Calculated properties

Crystal  Space group  System  Method  Result  experiment
Sc3TiN4  Pm-3m  -  DFT-PBEsol  V/N 10.6 Å^3/atom  -
orthorhombic NaAuCl2  Amm2  -  PET-OMat-S (machine-learned potential)  V/N 23.2 Å^3/atom  -
TiTaAlC  P-3m1  P-3m1 order with 0% unlike pairs  RPBE  average DOS within approximately ±0.4 eV of the Fermi level 0.316 states/eV per atom  -
tetragonal TaNiAl2  I4/mmm  -  SCAN  V/N 14.2 Å^3/atom  -
trigonal TaWSSe3  P3m1  +0.75% biaxial strain in the (0001) plane  PBE+D3(BJ)  a-axis lattice constant 3.342 Å; cell parameter along the c axis 12.51 Å; ρ_calc 8.702 g cm⁻³; mean distance to the closest neighbouring atom 2.528 Å; shortest W–neighbor distance in the first coordination shell 2.440 Å; distance from tungsten to the furthest atom in its first coordination sphere 2.555 Å  -
tetragonal Fe7Co4Ni3  P4/mmm  at 4 GPa  DFT-PBEsol  magnetic moment 1.97 μB per atom  -
monoclinic Sn3Ge3N8  C2  -  HSE06@PBE  theoretical band gap 1.80 eV  -
Sn3GeO4  Cm  -  rev-vdW-DF2  V/N 17.2 Å^3/atom  -
Sb  Pm-3m  -  DFT-PBE  V/N 30.2 Å^3/atom  volume = 31.55 Å³/atom (diffraction)
tetragonal MnFeCo3Ni3  P4mm  -1% uniaxial strain along [110]  MEAM (force field)  energy relative to the unstrained structure 0.833 meV/atom; uniaxial stress (tension positive) -2.412 GPa  -
Al4As3Sb  Cm  +1% biaxial strain in the (010) plane  DFT-PBE  theoretical band gap 0.81 eV  -
monoclinic SnSi3O8  C2  -  DFT-PBEsol  a-axis lattice constant 7.218 Å; b-axis length 7.180 Å; cell parameter along the c axis 7.238 Å; ρ_calc 2.930 g cm⁻³; mean distance to the closest neighbouring atom 1.651 Å; conventional-cell β 90.40 degrees  -